Calculated properties

## Na2Zn7Sn2As8 (P42/nmc)
r2SCAN+rVV10 results
net spin moment: 0.00 μB/atom

## O33Ta13 (C2/m, no. 12)
HSE results
computed band-gap energy: 0.00 eV

## Ni8Zn2Si14H (Imm2), no spin
r²SCAN results
volume per atom: 12.7 Å³/atom

## Al4Li2MgTe8 (C2, no. 5)
HSE results
computed minimum vertical gap between the valence and conduction bands: 2.75 eV
computed band gap including spin-orbit coupling: 2.53 eV

## lead sesquioxide (Pb2O3) (R3c, no. 161)
HSE results
volume per atom: 15.2 Å³/atom
measured: Pb2O3 (P21/c): volume = 15.28 Å³/atom (diffraction)

## InAlAs2 (Pna21), (100) surface
r2SCAN+rVV10 results
specific surface energy: 0.74 J m⁻²

## Ba3O6Y2 (I4/mmm, no. 139)
r²SCAN results
heat of formation: -3.24 eV per atom

## BeO7Pb2Si2 (P-421m, no. 113)
HSE results
computed band-gap energy: 4.44 eV

## Al2GeO5(1 1 -2) surface (C2/c, no. 15)
r²SCAN results
specific surface energy: 1.58 J m⁻²

## Ca2Os2O7 (Fd-3m)
r2SCAN+U results
computed minimum vertical gap between the valence and conduction bands: 0.88 eV
measured: Ca2Os2O7 (weberite, orthorhombic, Imma): band gap = 0.24 eV (20 K, optical reflectance)

## NiPt7 (Fm-3m), (111) surface
RPBE results
ΔE_H (RPBE): -0.39 eV
ΔE_ads(OH) at the RPBE level: 0.72 eV
RPBE adsorption energy of H relative to that of OH: -1.11 eV

## AsBi25Pb2Se27Th (Cm, no. 8)
r2SCAN+rVV10 results
computed band-gap energy: 0.00 eV

## K2InNbO5 (Ima2), (010) surface
r²SCAN results
specific surface energy: 0.69 J m⁻²

## HfN2SbTi2(10-10) surface (P63/mmc, no. 194)
GGA-PBEsol results
work function Φ: 3.61 eV

## Mg2N3Re (C2/c, no. 15)
r²SCAN results
crystal density: 7.91 g/cm³
crystal binding energy relative to isolated atoms: 4.86 eV per atom
DOS(E_F): 0.23 per eV per atom

## μ-Ni6Ta7
r²SCAN results
crystal density: 14.51 g/cm³
crystal binding energy relative to isolated atoms: 6.70 eV per atom
DOS(E_F): 0.955 per eV per atom